How well do first-principles methods describe CaC2O4·H2O (P21/c)?

Volume: calculated: r2SCAN+rVV10 10.65 Å³/atom | experiment: 10.98 Å³/atom (293 K, diffraction)
Density: calculated: r2SCAN+rVV10 2.28 g/cm³ | experiment: 2.22 g/cm³ (whewellite, X-ray density)